First-principles data

| formula | symmetry | theory | result | experimental value |
|---|---|---|---|---|
| rhombohedral Na3Cr4O8 | R-3m, no. 166 | r2SCAN | maximum local moment m_max 2.36 μB; volume magnetization μ0M 0.83 T; absolute value of the spin polarization at EF 100 %; energy of the lowest non-ferromagnetic order relative to the ferromagnetic state 5 meV per magnetic atom | - |
| double perovskite LiLa2RuO6 | - | PBEsol | maximum local moment m_max 1.38 μB; volume magnetization μ0M 0.00 T; energy of the lowest non-ferromagnetic order relative to the ferromagnetic state -41 meV per magnetic atom | ordered moment = 2.2 μB (powder, for Ru, neutron diffraction) |